When AlInLi2S2Se2 (C2) is calculated with r2SCAN0, the calculated band gap is 3.95 eV.
When PtTiW2 (Ama2) is calculated with DFT-LDA, the calculated band gap is 0.00 eV.
When Al2GeMgO6 (R3) (at the lattice parameters of MgAl2SnO6) is calculated with AM05, the calculated band gap is 3.84 eV.
When Al2SeS (Pmn21) is calculated with GGA-PBEsol, the calculated band gap is 1.64 eV.
When Pd7Ti (Fm-3m) ((001) in-plane biaxial strain of -1.5%) is calculated with r2SCAN+SOC, the calculated band gap is 0.00 eV.
When K2HgGeSe4 (I-42m) is calculated with optB88-vdW, the calculated band gap is 1.55 eV.
When 1T-PtSe2 (P-3m1) (+1.5% uniaxial strain along [11-20]) is calculated with HSE12s+SOC, the calculated band gap is 0.00 eV. Experiment gives PtSe2 (1T, P-3m1) a band gap of 0.62 eV (film, bilayer, scanning tunneling spectroscopy).
We ran optB86b-vdW on chalcopyrite silver aluminum telluride and found that its calculated band gap is 1.08 eV. Experimentally, it has a band gap of 2.35 eV (chalcopyrite).
When CaCdCl2F2 (P2/m) is calculated with r2SCAN+D3(BJ), the calculated band gap is 4.39 eV.
When layered hexagonal MgMoN2 is calculated with GGA-PBEsol, the calculated band gap is 0.73 eV.
We ran DFT-LDA on diniobium carbide (Nb2C) (P-3m1) and found that its calculated band gap is 0.00 eV. Experiment gives NbC0.5 (alloy, orthorhombic) a band gap of 0 eV (a metal, no gap).
When Al4S7Sr (C2/c) (+2% uniaxial deformation along [010]) is calculated with LMBJ, the calculated band gap is 3.94 eV.
When Cs2AgYCl6 (Fm-3m) (on the lattice of Cs2AgSbCl6) is calculated with mTASK, the calculated band gap is 5.34 eV.
When Sr2AuBiO6 (C2/m) is calculated with HSE06 hybrid DFT, the calculated band gap is 2.95 eV.
When tetragonal BaPbO3 (I4/mcm) (-2% biaxial strain in the (100) plane) is calculated with r2SCAN meta-GGA, the calculated band gap is 0.16 eV.
When CuHgInTe2S (P1) is calculated with GGA-PBEsol, the calculated band gap is 0.00 eV.
When Ag3AuTe2 (R32) is calculated with GGA-PBEsol, the calculated band gap is 0.81 eV. When Ag3AuTe2 (cubic petzite, I4132) is measured, the band gap is 0.58 eV (powder, 300 K, UV-Vis-NIR diffuse reflectance).
We ran HSEsol on Al3NAs2 (I-4m2) and found that its calculated band gap is 0.94 eV.
When MgO6SnTe (P312) is calculated with HSE06 hybrid DFT, the calculated band gap is 4.01 eV.
When As2Ga7N3Sb2 (P1) is calculated with GGA-PBEsol, the calculated band gap is 0.00 eV.
When CdS2Zn (P3m1) is calculated with DSH, the calculated band gap is 2.92 eV.
When CdIn4P4Se (R3m) (+1.2% shear strain between [1-100] and [11-20]) is calculated with GGA-PBEsol, the calculated band gap is 0.38 eV.
We ran HSE06 hybrid DFT on InAlBP3 (Cm) (-1.2% uniaxial strain along [010]) and found that its calculated band gap is 1.24 eV.
We ran rev-vdW-DF2 on δ-tungsten carbide (+0.8% uniaxial deformation along [0001]) and found that its calculated band gap is 0.00 eV. When unstrained WC (P-6m2) is measured, the band gap is 0 eV (a metal, no gap).
We ran r2SCAN meta-GGA on GaSrZn (Imm2) and found that its calculated band gap is 0.00 eV.
When 3R-cuprous ferrite is calculated with GGA-PBEsol (remark: doubtful: it relaxed to a cell whose proportions differ from the given one's by over 8%), the calculated band gap is 0.00 eV. When it is measured, the band gap is 1.15 eV (optical).
When GaI5K4 (I4) (at the lattice parameters of Rb4GaI5) is calculated with RS-DDH+SOC, the calculated band gap is 5.27 eV.
We ran HSE06 hybrid DFT on TaNbCo (Fmmm) and found that its calculated band gap is 0.00 eV.
When Mg2ZnBN3 (P63/mmc) is calculated with DFT-LDA, the calculated band gap is 0.95 eV.
When BaSiSnSrZn2 (P3m1) is calculated with HSE06 hybrid DFT, the calculated band gap is 0.00 eV.
We ran HSE06+D3(BJ) on S6Sn2Zr (R-3) and found that its calculated band gap is 1.25 eV.
When AlInO3 (P21/m) is calculated with r2SCANh, the calculated band gap is 3.99 eV.